DFT results

- MnZrO4 in P21/c, at 1.5 GPa: DFT (r2SCAN) (remark: doubtful) mean electron mass 0.67 m_e
- InN in F-43m, +6.75% shear strain between [110] and [001]: HSEsol calculated band gap 0.37 eV; vs experiment: unstrained InN (zincblende, F-43m): band gap 0.61 eV (direct)
- Mn4P3 in C2/m: hybrid DFT (HSE06) net moment 1.86 μB/atom
- Gd3Al in P4mm: PBEsol+U (remark: not the ground state) net moment 0.00 μB/atom
- Ni3AgSb2Bi in Cm: PET-MAD-S 1.6 (machine-learned potential) volume 18.3 Å³/atom
- MoWNbS6 in Cm: r²SCAN+SOC (remark: doubtful: it includes the strain energy of another functional's geometry) energy of formation -1.04 eV/atom
- BaV2HfO6 in P4/mmm: PBEsol+DMFT calculated band gap 0.00 eV
- Co4Cu3Pd in P-6m2: MACE-MPA-0 (machine-learned potential) volume 12.0 Å³/atom
- C10H5ClO3 in P-1: rVV10 (remark: doubtful) mean electron mass 7.23 m_e
- PoAsBr in P3m1: r²SCAN+rVV10 volume 29.2 Å³/atom
- orthorhombic AgCNS, +1% uniaxial strain along [001]: DFT (r2SCAN) lattice constant a 6.920 Å, lattice constant b 11.22 Å, lattice constant c 4.148 Å, density 3.422 g/cm³, mean distance to the nearest neighbour 1.542 Å, shortest distance from C to its first shell of neighbours 1.172 Å; vs experiment: AgCNS (Pnnm): a = 7.043, b = 11.219, c = 4.083 Å (diffraction, on the paper's own axes); unstrained AgCNS (C2/c): density 3.746 g/cm³
- Ru4RhNi in P3m1: BEEF-vdW density of states within about 0.2 eV of the Fermi level 1.130 states/eV per atom
- KVBr6 in F-43m: hybrid DFT (HSE06) energy of formation -1.04 eV/atom
- MgAg2C2O6 in R-3: DFT (r2SCAN) energy of formation -1.48 eV/atom
- WPt5 in Amm2: DFT-LDA calculated band gap 0.00 eV
- carbon dioxide in P42/mnm, at 4 GPa: evGW0@r²SCAN calculated band gap 10.78 eV
- Cd4Te3Se in P-43m, +1.6% biaxial strain in the (001) plane: DFT (PBEsol) mean electron mass 0.05 m_e
- Pb4CGe3 in P3m1: MS1 density of states within about 0.2 eV of the Fermi level 0.298 states/eV per atom
- RbCo3O6 in C2/m: BEEF-vdW (remark: doubtful: it includes the strain energy of another functional's geometry) energy of formation -1.17 eV/atom
- NiCoP in P4/nmm, -3% biaxial strain in the (100) plane: DFT (r2SCAN) (remark: doubtful: the average over energy may be far from the value at the Fermi level itself, and can even change the other way) density of states within about 0.2 eV of the Fermi level 0.161 states/eV per atom
- NiPtW6 in P4/mmm: rSCAN density of states within about 0.2 eV of the Fermi level 0.746 states/eV per atom
- InAg4Ba2Ge3 in P-4m2: PET-OMAD-S (machine-learned potential) bulk modulus 60 GPa
- Ni2Ge3Si in Aem2: MACE-MPA-0 (machine-learned potential) bulk modulus 117 GPa
- Pt3RuY2Si4 in P-4m2: DFT (PBEsol) bulk modulus 177 GPa